DFT results

Q: What does HSE06 with spin–orbit coupling give for holes in barium digermanate in Cmce, #64?
A: The Seebeck coefficient α for a doping density of 1e+18/cm³ at room temperature is 664 uV/K, the Seebeck coefficient α for a doping density of 1e+19/cm³ at room temperature is 466 uV/K, the Seebeck coefficient α for a doping density of 1e+20/cm³ at room temperature is 269 uV/K and the Seebeck coefficient α for a doping density of 1e+21/cm³ at room temperature is 85 uV/K.

Task: estimate the r2SCAN result for calcium zinc oxide (CaZnO2) in Pna21, #33.
Answer: phonon free energy at 50 K 56 meV atom⁻¹, phonon free energy at 100 K 54 meV atom⁻¹, phonon free energy at 200 K 43 meV atom⁻¹, phonon free energy at 298 K 23 meV atom⁻¹, phonon free energy at 600 K -74 meV atom⁻¹ and phonon free energy at 1000 K -260 meV atom⁻¹

Q: What does r2SCAN give for Ag2CdGeS4 in Pna21, #33?
A: The Frohlich mass (hole) is 1.2 m_e and the Fröhlich effective mass for electrons is 0.17 m_e.

Q: What does r2SCAN give for HfPN3 in C2/c (at 300 K)?
A: The phonon frequency below which 50% of the heat is carried is 66 cm^-1 and the phonon frequency below which 90% of the heat is carried is 322 cm^-1.

Task: estimate the r2SCAN+U result for tantalum vanadium oxide (TaVO4) in P21/c, #14.
Answer: mean on-site force constant Φii of Ta 427 N/m, mean on-site force constant Φii of V 276 N/m and mean on-site force constant Φii of O 223 N/m

Q: What does r2SCAN with spin–orbit coupling give for electrons in MgGa2GeN4 in I-42m, #121?
A: The Seebeck coefficient α for a doping density of 1e+18/cm³ at 900 K is -439 uV/K, the Seebeck coefficient α for a doping density of 1e+19/cm³ at 900 K is -247 uV/K and the Seebeck coefficient α for a doping density of 1e+20/cm³ at 900 K is -92 uV/K.

Q: What does r2SCAN give for lanthanum aluminate in Imma, #74?
A: The dimensionless Fröhlich coupling strength for electrons is 2.17, the electron polaron binding energy is 156 meV, the electron-polaron mass m_pol is 0.98 m_e and the mean polar LO phonon energy is 70 meV.

Task: estimate the HSE06 result for strontium hafnium fluoride (SrHfF6) in Cmme, #67.
Answer: optical permittivity ε_opt 2.27, index of refraction 1.51, birefringence magnitude 0.010, normal-incidence reflectivity from ε∞ 0.041 and electronic contribution to the polarizability 7.76 Å³ per formula unit

Q: What does r2SCAN give for hafnium zirconium nitride (Hf2ZrN4) in Cmcm, #63?
A: The maximum polar LO phonon wavenumber is 728 cm^-1.

Q: What does r2SCAN give for Th2PON in P3m1, #156 (600 K)?
A: The phonon thermal conductivity in the a direction inside one 100 nm grain is 4.7 W m⁻¹ K⁻¹, the lattice thermal conductivity κL of an individual 100 nm crystallite along the b axis is 4.7 W m⁻¹ K⁻¹ and the phonon thermal conductivity in the c direction inside one 100 nm grain is 3.2 W m⁻¹ K⁻¹.

Task: estimate the r2SCAN+rVV10 result for HgC10N2H8Br2 in Cmmm, #65.
Answer: V/N 12 Å³ per atom
Measurements on it find a volume of 12.59 Å³/atom (296 K, diffraction).

Task: estimate the r2SCAN result for sodium tetrachloropalladate in P4/ncc, #130 (300 K).
Answer: frequency below which phonons contribute 50% of κL in 100 nm grains 33 cm^-1 and frequency below which phonons contribute 90% of κL in 100 nm grains 103 cm^-1

Q: What does r2SCAN give for neodymium rhodium silicide (Nd2RhSi3) in P6/mmm, #191?
A: The mean on-site force constant Φii of Nd is 105 N/m, the mean on-site force constant Φii of Rh is 147 N/m and the mean on-site force constant Φii of Si is 152 N/m.

Q: What does r2SCAN give for niobium rhodium germanide (NbRhGe) in F-43m, #216 (300 K)?
A: The median mean free path Λ of thermal energy carriers is 70 nm, the median heat-carrier speed is 2.8 km/s and the median relaxation time of heat-carrying phonons is 19 ps.

Q: What does r2SCAN give for titanium digermanide in P6222, #180?
A: The per cent change in a-axis length for a unit-cell volume change of 1 per cent is 0.37 and the Δc/c0 in percent at a ΔV/V0 of 1% is 0.26.

Q: What does r2SCAN give for barium yttrium fluoride (Ba3Y2F12) in P4/mbm, #127?
A: The maximum polar LO phonon wavenumber is 470 cm^-1.

Q: What does HSE06 with spin–orbit coupling give for electrons in melilite-type Y2Be2GeO7?
A: The Seebeck coefficient α for a doping density of 1e+18/cm³ at 600 K is -498 uV/K, the Seebeck coefficient α for a doping density of 1e+19/cm³ at 600 K is -302 uV/K and the Seebeck coefficient α for a doping density of 1e+20/cm³ at 600 K is -128 uV/K.

Q: What does r2SCAN give for CsY(SeO3)2 in Pa-3, #205 (300 K)?
A: The phonon frequency below which 50% of the heat is carried is 30 cm^-1 and the phonon frequency below which 90% of the heat is carried is 139 cm^-1.

Task: estimate the r2SCAN with spin–orbit coupling result for electrons in calcium bismuth tin oxide (CaBi2SnO6) in R3, #146.
Answer: Seebeck coefficient α for a doping density of 1e+18/cm³ at 900 K -736 uV/K, Seebeck coefficient α for a doping density of 1e+19/cm³ at 900 K -538 uV/K, Seebeck coefficient α for a doping density of 1e+20/cm³ at 900 K -340 uV/K and Seebeck coefficient α for a doping density of 1e+21/cm³ at 900 K -149 uV/K

Task: estimate the r2SCAN+rVV10 result for Pb2O3 in R-3 (remark: without LO-TO splitting).
Answer: highest-frequency Γ mode without LO–TO splitting 549 cm^-1

Task: estimate the r2SCAN result for hexagonal lanthanum oxysulfide (300 K).
Answer: phonon thermal conductivity in the a direction inside one 100 nm grain 6.9 W m⁻¹ K⁻¹, lattice thermal conductivity κL of an individual 100 nm crystallite along the b axis 6.9 W m⁻¹ K⁻¹ and phonon thermal conductivity in the c direction inside one 100 nm grain 4.1 W m⁻¹ K⁻¹

Q: What does r2SCAN+U give for CoIn2TeO8 in Cmmm, #65 (300 K)?
A: The third- to second-order force ratio F3/F2 in percent at classical thermal displacements is 15, the 4ph percentage of the scattering rate of heat-carrying modes is 7 and the Wigner coherence term as a percentage of total κL is 6.

Q: What does r2SCAN give for DyMoO4F in P21/c?
A: The optical permittivity ε_opt is 3.50, the lattice contribution to the permittivity ε_latt is 6.36, the index of refraction is 1.87, the birefringence magnitude is 0.048, the normal-incidence reflectivity from ε∞ is 0.092 and the electronic contribution to the polarizability is 10.6 Å³ per formula unit.

Task: estimate the r2SCAN result for niobium aluminum telluride (Nb6AlTe) in Pm-3, #200.
Answer: dω/dP of the highest-frequency phonon 3.0 cm-1/GPa, Grüneisen parameter of the highest-frequency mode 1.83, lowest mode Grüneisen constant from 50 cm-1 upwards 1.5 and bulk modulus 172 GPa